DFT results

According to DFT (r2SCAN), the (001) surface plane of paraelectric tin thiohypodiphosphate (top layer S, then Sn, from the bulk band edges) has an EA of 3.93 eV. At the DFT (r2SCAN) level, the (100) surface plane of spinel germanium nitride (top layer a half-occupied layer of Ge, then Ge2N4, from the bulk band edges) shows an EA of 3.79 eV. According to r2SCAN+rVV10, the (001) surface plane of monoclinic Ba2GdCl7 [P21/c] (top layer Cl, then Ba, Cl and Cl, from the bulk band edges) has an EA of 3.09 eV. At the r2SCAN+rVV10 level, the (010) surface plane of monoclinic Ba2GeSe4 [P21/m] (top layer Se, then Ba2GeSe2, from the bulk band edges) shows an EA of 3.77 eV. According to hybrid DFT (HSE06), the (100) surface plane of orthorhombic Ge2TeSe [Pmc21] (top layer GeSe, then GeTe, from the bulk band edges) has an EA of 4.28 eV. According to hybrid DFT (HSE06), the (001) surface plane of orthorhombic cesium lead bromide (top layer 2 Br, then Br, from the bulk band edges) has an EA of 3.16 eV. According to r2SCAN+rVV10, the (11-1) surface of K3Ta2S11 [C2/c] (ending in KS over KS and S, from the bulk band edges) has an EA of 2.88 eV. At the hybrid DFT (HSE06) level, the (101) surface of Ba3Hf2S7 [I4/mmm] (ending in half a plane of S over HfS, S and Ba, from the bulk band edges) shows an EA of 4.14 eV. According to DFT (r2SCAN), the (001) surface plane of orthorhombic Mg14CdZnO16 [Pmmm] (top layer Mg2CdZnO4, then Mg4O4, from the bulk band edges) has an EA of 0.70 eV. According to DFT (r2SCAN), the (010) surface plane of M'-gadolinium tantalate (top layer 2 O, then Gd, from the bulk band edges) has an EA of 3.23 eV. According to r2SCAN+U, the (10-11) surface plane of trigonal SrZnNiF6 [P-31c] (top layer F (out of SrF2), then Zn, F, F, F and Ni, from the bulk band edges) has an EA of 2.49 eV. At the DFT (r2SCAN) level, the (111) surface plane of monoclinic LaV3O9 [P21/m] (top layer a half-occupied layer of O, then a half-occupied layer of O, a half-occupied layer of O and O, from the bulk band edges) shows an EA of 5.39 eV. According to DFT (r2SCAN), the (01-1) surface plane of B-type gadolinium pyrosilicate (top layer 3 O, then O, from the bulk band edges) has an EA of 3.16 eV. At the r2SCAN+rVV10 level, the (0001) surface plane of rhombohedral zirconium diselenide [R-3m] (top layer Se, then Zr, from the bulk band edges) shows an EA of 5.39 eV. In experiments on ZrSe2 (P-3m1), the electron affinity is 5.02 eV ((001) face, photoemission threshold minus known band gap). According to DFT (r2SCAN), the (111) surface plane of double perovskite Ba2MgTeO6 (top layer a half-occupied layer of Mg, then BaO3, from the bulk band edges) has an EA of 1.41 eV. According to DFT (r2SCAN), the (100) surface plane of monoclinic Bi14Mo5O36 [C2] (top layer O, then Bi, O and MoO2, from the bulk band edges) has an EA of 3.79 eV.